| Crystal | Space group | System | Method | Remark | Result | observed |
|---|---|---|---|---|---|---|
| triclinic Sr<sub>4</sub>Hf<sub>3</sub>SnO<sub>12</sub>(112) slab | P-1 | - | r2SCAN | perhaps lowered by a distortion | surface energy per unit area 1.43 J m-2 | - |
| trigonal BaMg<sub>2</sub>N<sub>2</sub> | P-3m1 | neutral vacancy on the nitrogen sublattice (V<sub>N</sub>), N-rich | r2SCAN | - | defect formation energy 2.85 eV | - |
| K2NiF4-type barium orthostannate | - | - | G0W0@r2SCAN, before the exciton | - | theoretical E<sub>g</sub> (G0W0, no excitonic correction) 4.80 eV | - |
| orthorhombic CaGeO<sub>3</sub> (calcium metagermanate) | Cmcm | - | r2SCAN+rVV10 | - | theoretical band gap 3.48 eV | - |
| rhombohedral Li<sub>5</sub>RhZn<sub>2</sub> | R-3m | - | r2SCAN | - | D<sub>calc</sub> 3.68 g/cm³; formation energy with respect to competing phases 18 meV/atom; atomization energy per atom 2.23 eV per atom; DOS at E<sub>F</sub> 0.37 per eV per atom | - |
| tetragonal CrPd<sub>5</sub>PtTe<sub>2</sub> | I4mm | - | r2SCAN | - | magnetic moment 0.00 μB/atom | - |
| Rb(O2)3 | C2/c | - | r2SCAN | - | mean atomic volume 15.3 A^3/atom | - |
| cadmium metagermanate ilmenite | - | - | r2SCAN | - | STH level depth 1.44 eV; self-trapped hole (STH) binding energy 0.44 eV | - |
| hexagonal Ti<sub>2</sub>Ni<sub>3</sub>Si(10-10) slab | P6<sub>3</sub>/mmc | - | r2SCAN | - | work function Φ 4.14 eV | - |
| rhombohedral Mo<sub>6</sub>Co<sub>7</sub> | R-3m | - | PBEsol | - | mean atomic volume 12.3 A^3/atom | volume 12.90 Å³/atom (diffraction) |
| VFeAs2(101) | Pbcn, #60 | slab: large | r2SCAN | - | adsorption energy E<sub>ads</sub> of F at the r2SCAN level -1.646 eV | - |
| ZrTiMo | Imma | (011) surface | BEEF-vdW, on RPBE's structures | - | adsorption energy ΔE_H calculated with the BEEF-vdW functional -0.96 eV | - |
| tetragonal Th<sub>2</sub>Ge(211) slab | I4/mcm | - | r2SCAN | - | surface energy per unit area 1.33 J m-2 | - |
| epsilon-Cu<sub>3</sub>Sn | Pmmn | - | PBEsol | - | mean atomic volume 13.8 A^3/atom | volume 14.05 Å³/atom (diffraction) |
| wurtzite beryllium oxide | - | - | r2SCAN | - | flatness of the crystal's equilibrium form 1; area fraction of the dominant facet family in the Wulff shape 35.2 %; weighted surface energy γ̄ (Wulff shape) 1.94 J m-2 | - |
| hexagonal Zr<sub>5</sub>Sn<sub>3</sub>Si(10-10) slab | P6<sub>3</sub>/mcm | - | r2SCAN | - | surface energy per unit area 1.48 J m-2 | - |
| monoclinic MgCo<sub>7</sub>B<sub>16</sub>O<sub>32</sub> | C2 | - | r2SCAN+U | - | formation energy -2.33 eV per atom | - |
| rhombohedral PbZr<sub>7</sub>O<sub>8</sub>Se<sub>8</sub> | R3 | no spin | r2SCANh | - | theoretical band gap 0.83 eV | - |
| monoclinic Na<sub>2</sub>BaSi<sub>2</sub>O<sub>6</sub> | P2<sub>1</sub> | - | HSE06 | - | theoretical min. direct gap 6.07 eV | - |
| Hf3Cu2Ge3 | Cmcm | - | r2SCAN+rVV10 | - | elongation of the equilibrium morphology 1.03; flatness of the crystal's equilibrium form 1.066; area fraction of the dominant facet family in the Wulff shape 29 %; weighted surface energy γ̄ (Wulff shape) 1.88 J m-2; nanoparticle formation energy (size 5 nm) -0.342 eV per atom; ECS sphericity 0.94 | - |
| tetragonal ZnCN<sub>2</sub> (zinc cyanamide) | I-42d | - | evGW0 | - | theoretical band gap 5.97 eV | band gap 4.32 eV (indirect gap) |
| Cu2AgSn | P63/mmc | (10-13) surface | r2SCAN | - | surface energy per unit area 1.01 J m-2 | - |
| orthorhombic Ba<sub>2</sub>MgCu<sub>2</sub>(013) slab | Immm | - | r2SCAN | - | surface energy per unit area 0.48 J m-2 | - |
| cubic ScH (scandium monohydride) | Fm-3m | - | r2SCAN | - | D<sub>calc</sub> 3.27 g/cm³; atomization energy per atom 3.54 eV per atom; DOS at E<sub>F</sub> 0.754 per eV per atom | - |
| rhombohedral Ba<sub>3</sub>Sr<sub>4</sub>O<sub>7</sub> | R-3m | - | a fit to the RPA's screening (on r2SCAN's bands) | - | inverse range of the dielectric screening 1.36 Å⁻¹ | - |
| tetragonal ordered CdSn<sub>0.5</sub>Ge<sub>0.5</sub>P<sub>2</sub> | I-4 | - | r2SCAN+rVV10 | - | {001} Wulff area fraction 1 % | - |
| cubic Mo<sub>24</sub>AgSi<sub>7</sub> | Im-3 | - | r2SCAN | - | magnetic moment 0.00 μB/atom | - |
| orthorhombic GeSe<sub>2</sub> (germanium diselenide) | Fdd2 | hydrogen interstitial (H<sub>i</sub>) | the study of a defect (r2SCAN, against HSE06's band edges, with one trapped carrier's self-interaction removed) | - | energy of formation of the defect with the Fermi energy at the gap centre, in the growth limit that favours it 1.33 eV | - |
| cubic YSc<sub>3</sub>O<sub>6</sub> | Ia-3 | - | r2SCAN | - | D<sub>calc</sub> 4.21 g/cm³; formation energy with respect to competing phases 33 meV/atom; atomization energy per atom 7.15 eV per atom | - |
| tetragonal Rb<sub>24</sub>PbCd<sub>7</sub>I<sub>40</sub> | I-4m2 | - | HSEsol | - | formation energy -1.31 eV per atom | - |
| tetragonal zircon bismuth vanadate | - | - | r2SCAN+rVV10 | - | mean atomic volume 14.2 A^3/atom | volume 14.63 Å³/atom (diffraction) |
| tetragonal Hf<sub>3</sub>Zr<sub>2</sub>Si<sub>4</sub> | P4<sub>1</sub>2<sub>1</sub>2 | - | r2SCAN | - | magnetic moment 0.00 μB/atom | - |